Task: estimate the DFT (PBE) result for Zr3GeO8 (I-42m) (+2% [110] uniaxial strain).
Answer: computed smallest valence-to-conduction band gap at the same k-point 4.094 eV

Q: What does HSE06@PBE give for Mg2CdZnO4 (P3m1)?
A: The computed smallest valence-to-conduction band gap at the same k-point is 2.417 eV.

Task: estimate the DFT (PBE) result for Ge3Hf3N8 (Pm).
Answer: computed smallest valence-to-conduction band gap at the same k-point 1.526 eV

Q: What does HSE06@PBE give for CaMgZn4As4 (P2/m) (+2.25% shear strain between [100] and [010])?
A: The computed smallest valence-to-conduction band gap at the same k-point is 0.907 eV.

Task: estimate the DFT-LDA result for SnGeSi4O12 (C2) (+2% (001) biaxial strain).
Answer: computed smallest valence-to-conduction band gap at the same k-point 3.512 eV

Q: What does HSE06 hybrid DFT give for Sn2Zn3O5 (Imm2)?
A: The computed smallest valence-to-conduction band gap at the same k-point is 3.004 eV.

Q: What does DFT (PBE) give for Ag5PS4Cl2 (Amm2) (+3.38% shear deformation between [001] and [100])?
A: The computed smallest valence-to-conduction band gap at the same k-point is 1.697 eV.

Q: What does GW (G0W0@PBE) give for YAuO2 (P63/mmc)?
A: The computed smallest valence-to-conduction band gap at the same k-point is 3.830 eV.

Task: estimate the r2SCAN meta-GGA result for ordered Mg2Sn0.5Si0.5O4 (F-43m).
Answer: computed smallest valence-to-conduction band gap at the same k-point 3.962 eV

Q: What does r2SCAN meta-GGA give for h-BN?
A: The computed smallest valence-to-conduction band gap at the same k-point is 4.155 eV.
As measured, BN (hexagonal (layered), P63/mmc) has a smallest direct gap of 6.42 eV (film, 300 K, photocurrent excitation spectroscopy).

Task: estimate the rev-vdW-DF2 result for MgCdGe2O4 (P4mm) (on the lattice of MgCdSn2O4).
Answer: computed smallest valence-to-conduction band gap at the same k-point 1.355 eV

Q: What does DFT (PBE) give for Ga2AlN3 (P3m1)?
A: The computed smallest valence-to-conduction band gap at the same k-point is 2.396 eV.
In the lab, Ga2AlN3 (alloy, P63mc) shows a band gap of 4.09 eV (film, photoluminescence peak).